DFT results

We ran PET-MAD-S 1.6 (machine-learned potential) on GeSb2Se2Te2 (Imm2) (at 2 GPa) and found that its mean atomic volume is 28.7 A^3/atom.
We ran r²SCAN on GaAl2B2N5 (R3m) (R3m order with 0% unlike pairs) and found that its mean atomic volume is 8.8 A^3/atom.
We ran GFN1-xTB (tight binding) on AlB₇N₈ (P6̄m2, no. 187) and found that its mean atomic volume is 10.3 A^3/atom.
When Ge₂N₂O (Cmc2₁, no. 36) is calculated with PET-MAD-S 1.6 (machine-learned potential), the mean atomic volume is 13.7 A^3/atom. In experiments on Ge2N2O (Cmc21), the volume is 13.68 Å³/atom (diffraction).
We ran rSCAN on rock-salt SnS (Fm3̄m, no. 225) and found that its mean atomic volume is 24.5 A^3/atom. Experiment gives SnS (Fm-3m) a volume of 24.39 Å³/atom (diffraction).
When ordered Hg₀.₅Zn₀.₅Te (P4̄m2, no. 115) is calculated with PBE, the mean atomic volume is 33.0 A^3/atom.
When ordered MoS₁.₅Te₀.₅ (Imm2, no. 44) (+0.75% (010) biaxial strain) is calculated with MACE-MPA-0+D3(BJ) (machine-learned potential), the mean atomic volume is 19.7 A^3/atom.
When Ge7Si (P3m1) is calculated with GFN1-xTB (tight binding), the mean atomic volume is 24.0 A^3/atom.
When MgHg₂S₂Se (P3m1, no. 156) (pressure: 2 GPa) is calculated with PBE, the mean atomic volume is 25.9 A^3/atom.
We ran PBE+U on ordered PbHf₀.₅Ti₀.₅O₃ (P4/mmm, no. 123) and found that its mean atomic volume is 13.5 A^3/atom.
When RuNbO₄ (Cmmm, no. 65) (+2% (001) biaxial strain) is calculated with SevenNet-0 (machine-learned potential), the mean atomic volume is 11.8 A^3/atom.
When chalcopyrite CuGaS2 (I-42d) is calculated with PBE, the mean atomic volume is 19.5 A^3/atom. Measurements on it find a volume of 18.72 Å³/atom (diffraction).